According to optB88-vdW, CH4 (I-43m, No. 217) (P = 1 GPa) has a volume of 7.1 Å³/atom. Experiment gives LaCuO3 (P4/mmm) a volume of 11.59 Å³/atom (diffraction). According to DFT (r2SCAN), cubic LaCuO3 has a volume of 11.3 Å³/atom. According to PET-OMat-S (machine-learned potential), CoRu2Cu (P4/mmm, No. 123) has a volume of 12.6 Å³/atom. At the TM level, TlPbGeO3F (P-6m2, No. 187) (P = 10 GPa) shows a volume of 16.9 Å³/atom.